First-principles data

At the DFT (r2SCAN) level, GaMg₁₅ [P6̄m2, No. 187] shows a n(Ga 4s) per atom summed over filled states of 1.8, a band center ε_4s − EF of occupied Ga states of -6.06 eV, a n(Ga 4p) per atom summed over filled states of 3.6 and a band center ε_4p − EF of occupied Ga states of -2.61 eV.
According to r2SCAN shifted to the HSE06 gap, Ba4NpHf3O12 [Im-3m] has a photon energy hν at the 10 per micron onset of direct absorption of 6.55 eV, an α_dir(589 nm) of 0.00 per μm and a theoretical maximum power conversion efficiency of a 0.5 μm thick solar cell from direct absorption of 0.1 %.
At the hybrid DFT (HSE06) level, YTaN2 [Pnma] shows a calculated band gap with SOC of 0.00 eV.
At the DFT (r2SCAN) level, HfLaGe [I4/mmm, No. 139] shows a magnetization of 0.25 T and a spin polarization at the Fermi level of 18 %.
According to hybrid DFT (HSE06), GaMnO₃ [Cmcm, No. 63] has a calculated VBM–CBM gap of 3.02 eV.
At the DFT (r2SCAN) level, Cu3MnS4 [I-42m] shows an interband ε2 at 0.5 eV of 24, an interband ε2 at 0.75 eV of 6.7, an interband ε2 at 1 eV of 2.7, an interband ε2 at 1.25 eV of 1.4, an interband ε2 at 1.5 eV of 0.84 and an interband ε2 at 2 eV of 0.71.
According to DFT (r2SCAN), ScPd15Zn4 [P4/mmm] has a ΔHf of -0.42 eV atom⁻¹.
According to DFT (r2SCAN), InMnPd₂ [P4/mmm, No. 123] has an interband ε2 at 3 eV of 9.3 and an interband ε2 at 5 eV of 7.8.
At the DFT (r2SCAN) level, IrSm₂LiO₆ [P2₁/c, No. 14] shows a Li-site Vzz of 0.099 ×10²¹ V/m², an EFG asymmetry parameter η at the Li site of 0.86, an unsigned quadrupole coupling constant (QCC) of Li of 0.096 MHz and a highest nuclear quadrupole resonance frequency of lithium of 0.054 MHz.
At the DFT (r2SCAN) level, InAg₈Cu₂ [C2/m, No. 12] shows a partial DOS of Cu 3d states at EF per eV and Cu atom of 0.084, a partial DOS of Ag 4d states at EF per eV and Ag atom of 0.043, a partial DOS of In 5s states at EF per eV and In atom of 0.13 and a partial DOS of In 5p states at EF per eV and In atom of 0.52.
According to r2SCAN+rVV10, C₂₄H₁₆Au₂N₈Pt [P1̄, No. 2] has a conduction-band effective mass at 11° from [101̄] of 0.83 m_0, an electron effective mass at 19° from the normal to the ac plane of 2.1 m_0 and a conduction-band effective mass at 22° from [111] of 21 m_0.
At the DFT (r2SCAN) level, ZnAg₁₄Sb [Amm2, No. 38] shows a n(Ag 4d) per atom summed over filled states of 9.9, a band center ε_4d − EF of occupied Ag states of -4.83 eV, a n(Zn 3d) per atom summed over filled states of 10, a band center ε_3d − EF of occupied Zn states of -7.77 eV, a n(Sb 5s) per atom summed over filled states of 1.8 and a band center ε_5s − EF of occupied Sb states of -9.70 eV.
At the DFT (r2SCAN) level, Bi₂Ti₄P [I4/mcm, No. 140] shows a D(EF) of 0.73 per eV per atom.
According to DFT (r2SCAN), tetragonal RuNb has an avg. Bader charge (Nb) of 1.13 e and an avg. Bader charge (Ru) of -1.13 e.
At the r2SCAN+U level, Np(BF4)3 [P63/m] shows an average atomic basin volume of neptunium from Bader analysis of 17.6 Å^3, an average atomic basin volume of boron from Bader analysis of 1.0 Å^3 and an average atomic basin volume of fluorine from Bader analysis of 14.7 Å^3.
At the DFT (r2SCAN) level, MnP₂ [Pnnm, No. 58] shows a net magnetization of 0.00 μB per atom.
According to DFT (r2SCAN), Pt₄Ca₃Ba₂ [P2₁/c, No. 14] has a D(EF) with spin-orbit interaction of 0.37 per eV per atom.
According to r2SCAN+U+rVV10, Ni(NH3)2C2O4 [C2/c] has a calculated VBM–CBM gap of 3.07 eV.
Experiment gives AlNaSi2O6 (C2/c) a longitudinal speed of sound of 8.76 km/s (pyroxene (jadeite)), a transverse speed of sound of 5.05 km/s (Voigt-Reuss-Hill average of measured elastic constants), a mean speed of sound of 5.578 km/s (measured elastic constants) and a Debye temperature of 768 K (single crystal, from elastic constants, mean sound speed from measured single-crystal elastic constants). At the DFT (r2SCAN) level, jadeite (AlNaSi₂O₆) [C2/c, No. 15] shows a B/G ratio of 1.58, a longitudinal sound velocity of 8.78 km s⁻¹, a vt of 5.15 km s⁻¹, an average speed of sound of 5.71 km s⁻¹, a Debye temp. of 787 K and a κ_min of 2.3 W/(m·K).
At the DFT (r2SCAN) level, Zn₂TaTi [P4mm, No. 99] shows a magnitude of ms(Ti) with SOC of 0.62 μ_B and a total ms (with SOC) of 0.77 μB per formula unit.
At the DFT (r2SCAN) level, Au₂Pd₂Ca₃ [C2/m, No. 12] shows a C_abs/V of a small sphere in water (400–700 nm) of 29 μm²/μm³ and a C_abs/V of a small sphere in water (700–1350 nm) of 8.6 μm²/μm³.
At the r2SCAN+rVV10 level, Pd₂Ba₂As [C2/m, No. 12] shows a real part of the dielectric function at 633 nm of 5.5 and an imaginary part of the relative permittivity at 633 nm of 9.9.
According to DFT (r2SCAN), Lu15YO24 [C2] has a splitting of the top two valence bands of 0.00 eV.
At the DFT (r2SCAN) level, ReCuF₆ [P1̄, No. 2] shows an avg. Bader charge (Cu) of 1.37 e, an avg. Bader charge (Re) of 2.65 e and an avg. Bader charge (F) of -0.67 e.